First-principles data

monoclinic CuP15 in P21/c by derived from HSE06, and from the study of doping limits (r2SCAN, against HSE06's band edges) → span between the two doping limits 0.62 eV
monoclinic LiLa2RuO6 in P21/c by HSE06 → net moment 0.00 μB/atom
orthorhombic ordered RhIn0.8Al0.2 in Cmmm by r2SCAN+rVV10 → volume 15.7 Å³/atom
trigonal AgPb4V3O12 in P-3 by HSE06 → net moment 0.00 μB/atom
rhombohedral CaZr2O2(01-15) surface in R-3m by r²SCAN → surface energy 1.33 J/m2
tetragonal CoN(101) surface in P42/mnm by r²SCAN → work function 4.81 eV
monoclinic Ag2Al2TeS3 in C2 by DD-r2SCANH with spin-orbit coupling → excess of the least direct gap over the band gap by DD-r2SCANH 0.06 eV
monoclinic KV2O5 in P21/m by PBEsol → shear modulus 18 GPa, Young's modulus 41 GPa
orthorhombic RaB2O4 in Pnnm by r2SCAN+rVV10 → bulk modulus 88 GPa
orpiment (As2S3) in P21/c by HSE06 → computed band gap 2.47 eV; vs experimental value: band gap 2.7 eV (monoclinic alpha (orpiment), optical absorption)
orthorhombic LiMgMnV6O12 in Imma by HSE06 → computed band gap 1.95 eV
rhombohedral K2Li6ThTe6 in R-3 by r2SCAN+rVV10 → energy of formation -1.27 eV/atom
rhombohedral Ba2Pt in R-3m by rev-vdW-DF2 → computed band gap 0.00 eV
Rb3SrIO6 in R3 by r²SCAN → net moment 0.00 μB/atom
orthorhombic Lu2CdSe4(001) surface in Imma by r2SCAN+rVV10 (remark: may be polar) → surface energy 0.65 J/m2
monoclinic YFeGe2O7 in C2/m by r2SCAN+U → bulk modulus 117 GPa
orthorhombic Ba2AlSbS5 in Pnma by HSEsol → energy of formation -1.58 eV/atom
W6TeBr3Cl7 in R32, (01-12) surface by r2SCAN+rVV10 (remark: may be polar) → surface energy 0.33 J/m2
cubic Lu3Ga5O12 in Ia-3d by HSE06 → computed least direct gap 5.19 eV, computed band gap with spin-orbit coupling 5.18 eV, density 7.81 g/cm³, energy above competing phases -25 meV/atom; vs experimental value: optical gap 5.53 eV (295 K, absorption onset)
B2 YIr by r²SCAN → density 11.69 g/cm³, energy above competing phases 1 meV/atom, cohesive energy 6.48 eV/atom, states at Fermi level 0.24 per eV per atom
luzonite-type In0.75Ga0.25As in P-43m by the study of doping limits (r2SCAN+rVV10, against HSE06's band edges) → p-type doping limit above the valence-band top -0.60 eV, n-type doping limit below the conduction-band bottom -0.99 eV
rhombohedral Ba2P(01-18) surface in R-3m by r²SCAN (remark: perhaps lowered by a distortion) → surface energy 0.38 J/m2
monoclinic CdGa7Al7PbAs16 in C2 by HSE06 → energy of formation -0.45 eV/atom
Ba3SnSi3Se in Cc, (130) surface by r2SCAN+rVV10 → surface energy 0.68 J/m2